Computed values

## intermetallic AuBi2 [C2/c, #15]
r²SCAN results
computed band-gap energy: 0.00 eV

## CaSnO3 [Pnma]
HSE06 (on a learned potential's structures, which DFT didn't relax again where its forces were small, with any size correction from that potential's own relaxations, and in HSE06's lattice) results
E_m (Cu_i, lowest-barrier path, HSE06): 0.539 eV

## ZnPdF6 (zinc palladium fluoride) [R-3, #148]
r2SCAN+rVV10 results
V/N: 11.7 A^3/atom
observed: volume 12.10 Å³/atom (diffraction)

## AsHgSb [R3m, #160]
r2SCAN+rVV10 results
magnetic moment per atom: 0.00 μB/atom

## In2Ta2NbSe6 [R32]
r2SCAN+rVV10 results
bulk modulus: 47 GPa

## Ba2DyV3O11 (barium dysprosium vanadium oxide) [P21/c, #14]
r²SCAN results
ρ: 4.97 g/cm3
signed distance to the hull of all other phases (positive above): 9 meV per atom

## intermetallic V3Mn2Ru [P4/mmm, #123], (102) face
r²SCAN results
surface energy per unit area: 2.49 J m⁻²

## InIrO4 (indium iridium oxide) [P21/c, #14]
r²SCAN results
magnetic moment per atom: 0.00 μB/atom

## LaZr2N2 (lanthanum zirconium nitride) [Immm, #71]
r²SCAN results
largest local moment: 0.11 μB
saturation magnetization: 0.00 T
absolute spin polarisation at the Fermi level: 0.00 %
energy of the lowest non-ferromagnetic order relative to the ferromagnetic state: -18 meV per magnetic atom

## INZr [R-3m, #166]
r2SCAN+rVV10 results
magnetic moment per atom: 0.00 μB/atom

## AgAlSSe [Cc, #9]
r2SCANh results
V/N: 22.8 A^3/atom

## ScInTe3 (scandium indium telluride) [R3m, #160]
HSE results
computed smallest direct gap: 1.41 eV
computed band gap including spin-orbit coupling: 0.90 eV